Rb2SiF6 [Fm-3m]
functional: r²SCAN
electronic permittivity: 1.92

LiMoO3F [C2/m]
functional: HSE06
electronic permittivity: 3.06
lowest optical vibration at Γ: 71 cm⁻¹
highest vibration at Γ, with the longitudinal shift: 1082 cm⁻¹

P2Rb2Si [Ibam]
functional: r²SCAN
electronic permittivity: 4.98

Li2PtSe3 [C2/m]
functional: r²SCAN
electronic permittivity: 10.80

HgRb2Se2 [Pbam]
functional: r²SCAN
electronic permittivity: 3.95

Br3CsHg [P3_121]
functional: r²SCAN
electronic permittivity: 4.00

AlBe2LiS4 [I-42m]
functional: r²SCAN
electronic permittivity: 4.55
lowest optical vibration at Γ: 186 cm⁻¹
highest vibration at Γ, with the longitudinal shift: 612 cm⁻¹
mean frequency of the polar vibrations: 434 cm⁻¹

C2CaN2S2 [C2/m]
functional: r²SCAN
electronic permittivity: 3.53

BeKP [P6_3/mmc]
functional: HSE06
electronic permittivity: 5.56
lowest optical vibration at Γ: 92 cm⁻¹
highest vibration at Γ, with the longitudinal shift: 669 cm⁻¹

KLaO2 [R-3m]
functional: r²SCAN
electronic permittivity: 3.47
lowest optical vibration: 90 cm⁻¹
highest vibration at Γ, with the longitudinal shift: 490 cm⁻¹
frequency of K in step with its own copies: 127 cm⁻¹

BaHgS2 [Pmc2_1]
functional: r²SCAN
electronic permittivity: 6.13

Na2O3Si [Cmc2_1]
functional: r²SCAN
electronic permittivity: 2.33
lowest optical vibration: 141 cm⁻¹
highest vibration at Γ, with the longitudinal shift: 1107 cm⁻¹
polar coupling factor 1/ε∞ − 1/ε0: 0.235

Ba2Cu2HfSe5 [C2/m]
functional: r²SCAN
electronic permittivity: 8.59

AgI [P3m1]
functional: r²SCAN
electronic permittivity: 5.30
lowest optical vibration at Γ: 16 cm⁻¹
highest vibration at Γ, with the longitudinal shift: 130 cm⁻¹
mean frequency of the polar vibrations: 28 cm⁻¹
measured: AgI (phase not stated): electronic permittivity 4.9 (optical dielectric constant)

RbBiTi2O6 [P4/mmm]
functional: r²SCAN
electronic permittivity: 4.19

KNa2O4P [Pmn2_1]
functional: r²SCAN
electronic permittivity: 2.27

LiNaPdSe2 [Cmc2_1]
functional: r²SCAN
electronic permittivity: 7.79
lowest optical vibration at Γ: 33 cm⁻¹
highest vibration at Γ, with the longitudinal shift: 368 cm⁻¹

Bi2O2Se [I4/mmm]
functional: r²SCAN
electronic permittivity: 10.96
lowest optical vibration at Γ: 17 cm⁻¹
highest vibration at Γ, with the longitudinal shift: 513 cm⁻¹
mean frequency of the polar vibrations: 18 cm⁻¹
measured: electronic permittivity 13.3 (single crystal, in the basal plane, infrared reflectivity fit)

F5K2Sb [Cmcm]
functional: r²SCAN
electronic permittivity: 2.34

RbNaSiO3 [P21]
functional: r²SCAN
electronic permittivity: 2.52
lowest optical vibration at Γ: 60 cm⁻¹
highest vibration at Γ, with the longitudinal shift: 1094 cm⁻¹
mean frequency of the polar vibrations: 121 cm⁻¹

Si4O5(PO4)2 [P-1]
functional: r²SCAN
electronic permittivity: 2.25
lowest optical vibration: 73 cm⁻¹
highest vibration at Γ, with the longitudinal shift: 1296 cm⁻¹
polar coupling factor 1/ε∞ − 1/ε0: 0.243

elpasolite F6K2LiSc [Fm-3m]
functional: r²SCAN
electronic permittivity: 2.15
lowest optical vibration: 62 cm⁻¹
highest vibration at Γ, with the longitudinal shift: 576 cm⁻¹
polar coupling factor 1/ε∞ − 1/ε0: 0.350

NaPtS2Tl [Cmc2_1]
functional: PBE
electronic permittivity: 10.07
lowest optical vibration at Γ: 25 cm⁻¹
highest vibration at Γ, with the longitudinal shift: 326 cm⁻¹

CsO12S3SbZn [P6_3]
functional: r²SCAN
electronic permittivity: 2.73
lowest optical vibration at Γ: 28 cm⁻¹
highest vibration at Γ, with the longitudinal shift: 1266 cm⁻¹
mean frequency of the polar vibrations: 68 cm⁻¹

K3Ti2O4F3 [Fmm2]
functional: r²SCAN
electronic permittivity: 3.53

O3RaTi [P6_3/mmc]
functional: HSE06
electronic permittivity: 4.05
lowest optical vibration at Γ: -181 cm⁻¹
highest vibration at Γ, with the longitudinal shift: 695 cm⁻¹

CaS8Si2Sr3 [P1]
functional: r²SCAN
electronic permittivity: 4.39
lowest optical vibration at Γ: 62 cm⁻¹
highest vibration at Γ, with the longitudinal shift: 580 cm⁻¹
mean frequency of the polar vibrations: 88 cm⁻¹

farringtonite (Mg3O8P2)
functional: r²SCAN
electronic permittivity: 2.39
lowest optical vibration at Γ: 107 cm⁻¹
highest vibration at Γ, with the longitudinal shift: 1192 cm⁻¹

Li2HfF6 [P-31m]
functional: r²SCAN
electronic permittivity: 2.23
lowest optical vibration: 157 cm⁻¹
highest vibration at Γ, with the longitudinal shift: 606 cm⁻¹
frequency of Li in step with its own copies: 369 cm⁻¹

monocelsian (Al2BaO8Si2)
functional: HSE06
electronic permittivity: 2.48
lowest optical vibration at Γ: 53 cm⁻¹
highest vibration at Γ, with the longitudinal shift: 1141 cm⁻¹

F6HfK2 [P-3m1]
functional: r²SCAN
electronic permittivity: 2.09
lowest optical vibration at Γ: -50 cm⁻¹
highest vibration at Γ, with the longitudinal shift: 597 cm⁻¹

Na3BO3 [P21/c]
functional: r²SCAN
electronic permittivity: 2.34
lowest optical vibration: 68 cm⁻¹
highest vibration at Γ, with the longitudinal shift: 1313 cm⁻¹
polar coupling factor 1/ε∞ − 1/ε0: 0.259